Q: What does PBEsol give for SiC (Amm2) (+1% biaxial strain in the (001) plane)?
A: The strain energy is 2.513 meV per atom and the average in-plane stress (tensile positive) is 3.706 GPa.

Task: estimate the PBE+D3(BJ) result for NbSSe (R3m).
Answer: E_f -1.01 eV atom⁻¹

Q: What does r2SCAN give for ZnCo2Ge (Fm-3m)?
A: The volume is 11.5 Å^3/atom.

Q: What does vdW-DF-C09 give for pyrite-type TiO2 (Pa-3)?
A: The ν (Hill average) is 0.319, the aggregate compressional wave velocity V_P is 9.467 km s⁻¹, the transverse elastic wave velocity in the polycrystal is 4.878 km s⁻¹ and the Debye temperature Θ_D from the average sound velocity is 767.4 K.
In the lab, TiO2 (phase not stated) shows a Poisson's ratio of 0.27, a transverse speed of sound of 5.13 km/s (298 K) and a Debye temperature of 758 K (approximate). In the lab, TiO2 (rutile, P42/mnm) shows a longitudinal speed of sound of 9.2 km/s (single crystal, 298 K, Hill average from single-crystal constants, Brillouin scattering).

Q: What does MACE-MPA-0 (machine-learned potential) give for NiFeB (Amm2) ([001] axis strained uniaxially by +0.5%)?
A: The volume is 9.0 Å^3/atom.

Q: What does LDA (VWN) give for A15 PtMo3?
A: The density of states within about 0.2 eV of the Fermi energy is 0.944 states/eV per atom.

Task: estimate the PET-OMat-S+D3(BJ) (machine-learned potential) result for Zr2N2ClBr (Pmm2).
Answer: lowest Γ-point phonon frequency excluding acoustic modes (imaginary reported as negative) 57.91 1/cm

Task: estimate the LDA result for TiZrS4 (P-3m1) (under biaxial strain of +1.2% in the (0001) plane) (remark: without LO-TO splitting).
Answer: highest-frequency Γ mode without LO–TO splitting 366 1/cm

Q: What does PET-OMat-S (machine-learned potential) give for AlScO3 (C2/m) (under biaxial strain of +3% in the (001) plane)?
A: The volume is 12.0 Å^3/atom.
When unstrained AlScO3 (Pnma) is measured, the volume is 9.30 Å³/atom (diffraction).

Task: estimate the PET-MAD-S 1.6 (machine-learned potential) result for Zr4GeAs7 (Pm).
Answer: E_f -0.92 eV atom⁻¹

Q: What does PBE give for Pb5SSe4 (Immm) ([001] axis strained uniaxially by +3.6%)?
A: The volume is 29.9 Å^3/atom.

Q: What does r2SCAN give for NbTaAsP (Imm2) ([010] axis strained uniaxially by +1.6%)?
A: The density of states within about 0.2 eV of the Fermi energy is 0.136 states/eV per atom, the strain energy is 2.931 meV per atom and the longitudinal stress in uniaxial tension (+) or compression (−) is 3.564 GPa.

Task: estimate the r2SCAN+rVV10 result for ZrSiO4 (I-4m2).
Answer: elastic stiffness c13 160.8 GPa, elastic stiffness c33 337.5 GPa, elastic stiffness c44 41.51 GPa, ν (Hill average) 0.365, aggregate compressional wave velocity V_P 8.149 km s⁻¹ and transverse elastic wave velocity in the polycrystal 3.757 km s⁻¹
As measured, ZrSiO4 (phase not stated) has a Poisson's ratio of 0.25 (298 K). As measured, ZrSiO4 (zircon, I41/amd) has a transverse speed of sound of 4.828 km/s (single crystal, 298 K, Hill average from single-crystal elastic constants, ultrasonic pulse). As measured, ZrSiO4 (zircon, metamict) has a longitudinal speed of sound of 8.308 km/s (single crystal, 298 K, metamict (radiation-damaged), Hill average from single-crystal elastic constants, ultrasonic pulse).

Q: What does PBE give for La2NiMnS6 (Fm-3m) (at 5 GPa)?
A: The magnetic moment per atom is 0.34 Bohr magnetons per atom.

Task: estimate the PBE result for VN (P63mc) (external pressure of 8 GPa) (remark: without LO-TO splitting).
Answer: highest-frequency Γ mode without LO–TO splitting 667 1/cm

Q: What does PBEsol give for Pb2TiTaO6 (P4/mmm) (+1.6% uniaxial strain along [110], other dimensions held)?
A: The calculated bandgap energy is 0.00 eV.